First-principles data

Within GGA-PBEsol, Ga5N3PAs (Imm2) (remark: without LO-TO splitting) is found to have an ω_max(Γ) of 557 cm-1.
Within r2SCAN+D3(BJ)-ATM, zinc-blende ZnSe (F-43m) (+1.5% uniaxial strain along [001]) (remark: without LO-TO splitting) is found to have an ω_max(Γ) of 208 cm-1. When unstrained ZnSe (zinc blende, F-43m) is measured, the highest zone-centre phonon is 205 cm⁻¹ (powder, 300 K, Raman scattering).
VSi (P2_13) was studied in GGA-PBEsol (remark: without LO-TO splitting), where its ω_max(Γ) equals 474 cm-1.
B4P3Sb (Amm2) (+0.75% uniaxial strain along [001]) was studied in GGA-PBEsol (remark: without LO-TO splitting), where its ω_max(Γ) equals 785 cm-1.
Within r2SCAN+D3(BJ), ordered TiPtS1.5Se2.5 (Pm) (uniaxially strained by +1.5% along [001]) (remark: without LO-TO splitting) is found to have an ω_max(Γ) of 343 cm-1.
Within GGA-PBEsol, MgBeCd4Se2Te4 (C2) (+1% uniaxial strain along [010]) (remark: without LO-TO splitting) is found to have an ω_max(Γ) of 424 cm-1.
Within GGA-PBEsol, Sn2Cd3SSe4 (Imm2) (constrained to the Zn2Cd3SSe4 lattice) (remark: without LO-TO splitting) is found to have an ω_max(Γ) of 293 cm-1.
ordered Mg0.4Hg0.2Zn0.4Te (R3m) (shear strain of +4.5% between the [0001] and [11-20] directions) was studied in r²SCAN (remark: without LO-TO splitting), where its ω_max(Γ) equals 283 cm-1.
Within optB88-vdW, TiCu3 (Pm-3m) (remark: without LO-TO splitting) is found to have an ω_max(Γ) of 222 cm-1.
KNa2Sb (Fm-3m) (+0.8% equibiaxial strain in (001)) was studied in GGA-PBEsol (remark: without LO-TO splitting), where its ω_max(Γ) equals 146 cm-1.
Ag3Cd (Pm-3m) (constrained to the Ag3In lattice) was studied in PET-OMat-S (machine-learned potential) (remark: without LO-TO splitting), where its ω_max(Γ) equals 135 cm-1.
cadmium monoxide (I4/m) was studied in HSE06 (remark: without LO-TO splitting), where its ω_max(Γ) equals 561 cm-1. Experiment gives CdO (rocksalt, Fm-3m) a highest zone-centre phonon of 262 cm⁻¹ (infrared measurements).
Within r²SCAN, LaCoCu2 (R3m) (remark: without LO-TO splitting) is found to have an ω_max(Γ) of 245 cm-1.
MoNi2Ru (P4/mmm) was studied in MACE-MPA-0 (machine-learned potential) (remark: without LO-TO splitting), where its ω_max(Γ) equals 208 cm-1.
wurtzite-derived Zn2PN3 (-2% equibiaxial strain in (010)) was studied in r²SCAN (remark: without LO-TO splitting), where its ω_max(Γ) equals 1016 cm-1.
Within PET-MAD-S 1.6 (machine-learned potential), LaAlSn2 (P-3m1) (remark: without LO-TO splitting) is found to have an ω_max(Γ) of 253 cm-1.
Within r²SCAN, TaRhNi4 (F-43m) (-1.5% equibiaxial strain in (001)) (remark: without LO-TO splitting) is found to have an ω_max(Γ) of 448 cm-1.
Within r²SCAN, SrMgCu2Ag2 (P-3m1) (constrained to the SrMgCu2Zn2 lattice) (remark: without LO-TO splitting) is found to have an ω_max(Γ) of 238 cm-1.
Within r²SCAN, stannite Cu2HgGeTe4 (I-42m) (remark: without LO-TO splitting) is found to have an ω_max(Γ) of 222 cm-1.
Within HSE06, MgLu3O (Pm-3m) (+1% equibiaxial strain in (111)) (remark: without LO-TO splitting) is found to have an ω_max(Γ) of 339 cm-1.
Zr2VAl3 (R-3m) was studied in GGA-PBEsol (remark: without LO-TO splitting), where its ω_max(Γ) equals 466 cm-1.
Within GGA-PBEsol, Mg2HgZn2S5 (R3m) (remark: without LO-TO splitting) is found to have an ω_max(Γ) of 388 cm-1.
stannic selenide (R-3m) was studied in r2SCAN+D3(BJ) (remark: without LO-TO splitting), where its ω_max(Γ) equals 253 cm-1.
CoGa (P2_13) was studied in HSE06 (remark: doubtful: the run may have ended in a false, metastable or unconverged electronic or spin state; without LO-TO splitting), where its ω_max(Γ) equals 386 cm-1.
BaCuSn (P6_3/mmc) was studied in MACE-MPA-0 (machine-learned potential) (remark: without LO-TO splitting), where its ω_max(Γ) equals 149 cm-1.
Within GGA-PBEsol, Cs2Mg2SnTe4 (C2/m) (remark: without LO-TO splitting) is found to have an ω_max(Γ) of 284 cm-1.
ordered PbSe0.25Te0.75 (P4/mmm) was studied in HSE06 (remark: without LO-TO splitting), where its ω_max(Γ) equals 115 cm-1.
Within GGA-PBEsol, LaAuSe2 (Pnnm) (-1.5% equibiaxial strain in (010)) (remark: without LO-TO splitting) is found to have an ω_max(Γ) of 226 cm-1.
Within HSE06, ScZr2HgN (P4/mmm) (remark: without LO-TO splitting) is found to have an ω_max(Γ) of 552 cm-1.
Within SevenNet-0 (machine-learned potential), NaBiSn2O6 (R3) (remark: without LO-TO splitting) is found to have an ω_max(Γ) of 684 cm-1.
Within HSE12, Cs2SrCdBi2 (P-4m2) (remark: without LO-TO splitting) is found to have an ω_max(Γ) of 140 cm-1.
Within r²SCAN, ZrCuIn (F-43m) (remark: without LO-TO splitting) is found to have an ω_max(Γ) of 213 cm-1.